[DFT (r2SCAN)] hexagonal ScCo3Al6Si2 (P6/mmm, No. 191): atomic volume = 13.9 Å^3/atom
[r2SCAN+rVV10] rhombohedral BaLa2O4 (R-3m, No. 166): atomic volume = 17.6 Å^3/atom
[DFT (r2SCAN)] tetragonal BaMgGa (P4/nmm, No. 129): atomic volume = 30.6 Å^3/atom
[optB86b-vdW] rhombohedral Y3O3(OH)Se (R-3m, No. 166): atomic volume = 14.6 Å^3/atom
[DFT (r2SCAN)] orthorhombic Ti2V4N5 (Cmmm, No. 65): atomic volume = 9.7 Å^3/atom
[DFT (r2SCAN)] trigonal NaTi2SnB3 (P-3m1, No. 164): atomic volume = 13.5 Å^3/atom
[DFT (r2SCAN)] CsAgTe (Pmma): atomic volume = 41.5 Å^3/atom
[hybrid DFT (HSE06)] beta-Ga2Se3 (Cc): atomic volume = 25.5 Å^3/atom [experiment: volume 24.56 Å³/atom (diffraction)]
[DFT (r2SCAN)] tetragonal SrAg6As2 (P4/mmm, No. 123): atomic volume = 20.0 Å^3/atom
[LAK] rhombohedral Mg3Si6As8 (R-3m, No. 166): atomic volume = 24.4 Å^3/atom
[hybrid DFT (HSE06)] orthorhombic Ca3Al4O9 (Cmm2, No. 35): atomic volume = 12.6 Å^3/atom
[r2SCAN+rVV10] rhombohedral Sr2La2SiTe2Se (R-3m, No. 166): atomic volume = 33.0 Å^3/atom
[DFT (r2SCAN)] CsBa2La4Al3Ti2Ta2O22 (P21/c): atomic volume = 13.1 Å^3/atom
[r2SCAN+rVV10] cubic K2Ba2Te3 (P213, No. 198): atomic volume = 39.1 Å^3/atom
[hybrid DFT (HSE06)] orthorhombic ZnSiP2 (Pna21, No. 33): atomic volume = 19.1 Å^3/atom
[DFT (r2SCAN)] cubic Li2MoO4 (Fd-3m, No. 227): atomic volume = 10.6 Å^3/atom [experiment: Li2MoO4 (R-3): volume 13.49 Å³/atom (150 K, diffraction)]
[DFT (r2SCAN)] Ba4Y3H17 (R-3): atomic volume = 14.1 Å^3/atom
[r2SCAN0] monoclinic Lu6Sc5SiO17N (Cm, No. 8): atomic volume = 12.4 Å^3/atom
[DFT (r2SCAN)] rhombohedral Zr3TlC2S2 (R-3m, No. 166): atomic volume = 17.5 Å^3/atom
[r2SCAN+rVV10] KNbO3 (P4mm): atomic volume = 12.8 Å^3/atom [experiment: volume 12.98 Å³/atom (diffraction)]
[DFT (r2SCAN)] cubic PaPt3 (Pm-3m, No. 221): atomic volume = 18.1 Å^3/atom
[r2SCAN+rVV10] BaSr3O4 (Pm-3m): atomic volume = 18.1 Å^3/atom
[r2SCAN+rVV10] orthorhombic ZnBeS2 (Pmc21, No. 26): atomic volume = 16.7 Å^3/atom
[DFT (r2SCAN)] trigonal HfPt7Cu (P312, No. 149): atomic volume = 15.3 Å^3/atom
[r2SCAN+rVV10] tetragonal KNaSr3Ir8Si8 (P4/nmm, No. 129): atomic volume = 18.7 Å^3/atom
[r2SCAN+rVV10] monoclinic GaSb2SeS3Cl (P21/m, No. 11): atomic volume = 25.9 Å^3/atom
[r2SCAN+rVV10] tetragonal TeO2 (P41212, No. 92): atomic volume = 18.6 Å^3/atom [experiment: TeO2 (P212121): volume 15.23 Å³/atom (diffraction)]
[optB86b-vdW] orthorhombic CuBi (Pmma, No. 51): atomic volume = 21.7 Å^3/atom
[r2SCAN+rVV10] triclinic ReTe2 (P-1, No. 2): atomic volume = 25.9 Å^3/atom
[DFT (r2SCAN)] monoclinic Ba5Nb5O14 (P2/m, No. 10): atomic volume = 14.3 Å^3/atom
[r2SCAN+rVV10] Nb11Co10Au4Hg4Sn11 (Amm2): atomic volume = 17.9 Å^3/atom
[DFT (r2SCAN)] monoclinic NbNi3 (P21/m, No. 11): atomic volume = 12.1 Å^3/atom [experiment: NbNi3 (Pmmn): volume 12.32 Å³/atom (diffraction)]